Computed values

Q: What does PET-MAD-S 1.6 (machine-learned potential) give for CoCuSn2 [P-3m1, No. 164] (-1% biaxial strain parallel to (11-20))?
A: The strain energy per atom is 1.529 meV atom⁻¹ and the average in-plane stress (tensile positive) is -1.373 GPa.

Task: estimate the LDA result for Ge2SSe [P4/nmm] (remark: doubtful: the k-points may have missed a band edge, or a crossing of bands).
Answer: theoretical smallest valence-to-conduction band gap at the same k-point 0.431 eV
In experiments on Ge2SSe (alloy, Pnma), the smallest direct gap is 1.38 eV (polarised absorption and photoreflectance).

Q: What does PET-OMat-S (machine-learned potential) give for HfRuNiSi2 [I-4m2, No. 119]?
A: The elastic constant C44 is 79.10 GPa, the polycrystalline Poisson's ratio ν (Hill average) is 0.310, the polycrystalline longitudinal sound velocity is 5.714 km/s, the speed of sound (shear waves, polycrystal) is 3.000 km/s and the θ_D from the mean sound velocity is 409.5 K.

Q: What does PBEsol give for GeSiN2O [Cm, No. 8] (+2% biaxial strain parallel to (001))?
A: The electron band mass is 0.45 m₀.

Task: estimate the PBEsol result for ordered Cd0.2Zn0.8S [R3m, No. 160].
Answer: D_calc 4.376 g/cm3, average nearest-neighbor distance ⟨d_NN⟩ 2.334 Å, unit cell dimension a 3.845 Å, c-axis length 47.52 Å and avg. NN distance at the S site (4 neighbors) 2.364 Å

Task: estimate the r2SCAN result for InGa2AlSb4 [R3m, No. 160] (+3% uniaxial deformation along [0001]).
Answer: atomic volume 31.1 Å³/atom

Q: What does PBE+D3(BJ) give for ScB7N8 [Imm2]?
A: The atomic volume is 9.5 Å³/atom.

Q: What does PBEsol give for ordered AlP0.5Sb0.5 [P-4m2, No. 115]?
A: The Voigt–Reuss–Hill shear modulus is 35.67 GPa, the Hill Young's modulus E_H is 90.96 GPa, the elastic constant C11 is 123.4 GPa, the elastic constant C12 is 28.83 GPa and the elastic constant C13 is 50.68 GPa.

Task: estimate the WC result for HfSiO4 [Cmmm, No. 65].
Answer: theoretical smallest valence-to-conduction band gap at the same k-point 1.861 eV

Task: estimate the PBE result for KB2C6 [Amm2, No. 38].
Answer: average DOS within approximately ±0.2 eV of the Fermi level 0.229 states/eV per atom

Task: estimate the LDA result for marcasite FeS2 [Pnnm, No. 58] (+1% biaxial strain parallel to (001)) (remark: doubtful).
Answer: average ε_∞ 21.02 and long-wavelength refractive index n_∞ averaged over polarisation directions 4.584
In the lab, unstrained FeS2 (Pa-3) shows an electronic permittivity of 21.32 (infrared reflectivity oscillator fit) and a refractive index of 2.6 (at 550 nm).

Task: estimate the HSE06 result for ordered Al0.5Ga0.5As [Cm, No. 8] (remark: doubtful: it includes the strain energy of another functional's geometry).
Answer: energy relative to the ordered Pm structure 0.103 meV atom⁻¹

Task: estimate the PBEsol result for a 2D sheet of VMoTe4.
Answer: average DOS within approximately ±0.2 eV of the Fermi level 0.467 states/eV per atom

Q: What does LDA give for MgZn2O3 [Cm, No. 8] (+1.6% uniaxial deformation along [100])?
A: The theoretical smallest valence-to-conduction band gap at the same k-point is 1.296 eV.
In the lab, MgZn2O3 (alloy, P63mc) shows a band gap of 3.99 eV (film, optical transmission).

Task: estimate the PBEsol result for NbVO5 [Cm, No. 8].
Answer: electron band mass 1.22 m₀

Q: What does PBEsol give for ZnMnS2 [P3m1]?
A: The largest local magnetic moment (spin contribution) is 4.309 μ_B.

Task: estimate the PBE result for Sr3NiBi3 [Cmce, No. 64].
Answer: total magnetic moment per atom 0.00 μB/atom

Q: What does AM05 give for In2Si2O7 [C2/m, No. 12] (+2.25% biaxial strain parallel to (100)) (remark: doubtful)?
A: The hole eff. mass (directional harmonic avg.) is 2.119 m₀.

Task: estimate the PBEsol result for Pt2Si [I4/mmm, No. 139].
Answer: average DOS within approximately ±0.2 eV of the Fermi level 0.248 states/eV per atom and ⟨v_F⟩ 10.52 10⁵ m/s

Task: estimate the PBEsol result for FeMnO2 [C2/m].
Answer: D_calc 5.976 g/cm3, average nearest-neighbor distance ⟨d_NN⟩ 2.117 Å, unit cell dimension a 5.302 Å, b lattice parameter 2.977 Å, c-axis length 5.285 Å and angle between the a and c axes of the conventional cell 107.9 degrees

Task: estimate the PBE result for Hg6SeS2Te3 [P31m] (remark: doubtful: it includes the strain energy of another functional's geometry).
Answer: formation energy per atom -0.15 eV per atom

Task: estimate the PBE result for Hf3Zr2B4N [R3m] (on the lattice of Hf3Zr2C4N).
Answer: average DOS within approximately ±0.2 eV of the Fermi level 0.347 states/eV per atom

Q: What does PBEsol give for TaNbO4 [P21/c]?
A: The formation energy per atom is -2.67 eV per atom.

Q: What does PBEsol give for Sn8Ge7C [F-43m, No. 216]?
A: The D_calc is 5.714 g/cm3, the average nearest-neighbor distance ⟨d_NN⟩ is 2.514 Å, the unit cell dimension a is 11.96 Å and the average distance from the Sn site to its first coordination shell is 2.546 Å.

Task: estimate the PBEsol result for Ti2NbVO8 [Cm] (+2% biaxial strain in the (001) plane).
Answer: unit cell dimension a 12.58 Å, b lattice parameter 3.853 Å, c-axis length 6.488 Å, D_calc 4.069 g/cm3, average nearest-neighbor distance ⟨d_NN⟩ 1.878 Å and shortest center-to-vertex distance in the Ti coordination polyhedron 1.842 Å

Task: estimate the r2SCAN result for InGaAl2N4 [P-6m2] (at 2 GPa).
Answer: unit cell dimension a 3.445 Å, c-axis length 8.906 Å, D_calc 5.342 g/cm3, average nearest-neighbor distance ⟨d_NN⟩ 1.989 Å, shortest center-to-vertex distance in the In coordination polyhedron 1.989 Å and d_max from In to its first coordination shell 1.989 Å

Task: estimate the MACE-MPA-0 (machine-learned potential) result for SnGe4Te5 [Cm].
Answer: atomic volume 29.6 Å³/atom

Task: estimate the PBE result for paraelectric LiNbO3 ((11-20) plane strained biaxially by -3%, remaining dimensions unchanged).
Answer: strain energy per atom 24.71 meV atom⁻¹ and average in-plane stress (tensile positive) -12.36 GPa

Q: What does SevenNet-0+D3(BJ) (machine-learned potential) give for HfWO5 [Pmn21, No. 31]?
A: The atomic volume is 14.5 Å³/atom.

Q: What does LDA give for Ti3MoSi3Ge [Pmm2]?
A: The average DOS within approximately ±0.2 eV of the Fermi level is 0.603 states/eV per atom.

Task: estimate the PBE result for Pb3HfNb2O9 [Cmmm, No. 65] (-1.2% biaxial strain parallel to (001)).
Answer: average DOS within approximately ±0.4 eV of the Fermi level 0.303 states/eV per atom and average in-plane stress (tensile positive) -4.336 GPa

Task: estimate the PBE result for Y2RhZn [P4/mmm, No. 123] (-3% biaxial strain parallel to (001)).
Answer: softest optical mode frequency at q = 0 (negative if unstable) 97.16 cm^-1